crystal; symmetry; theory; volume [A^3/atom]; experiment
inverse perovskite Ba3PbO; Pm-3m; SevenNet-l3i5 (machine-learned potential); 34.3; volume 32.54 Å³/atom (diffraction)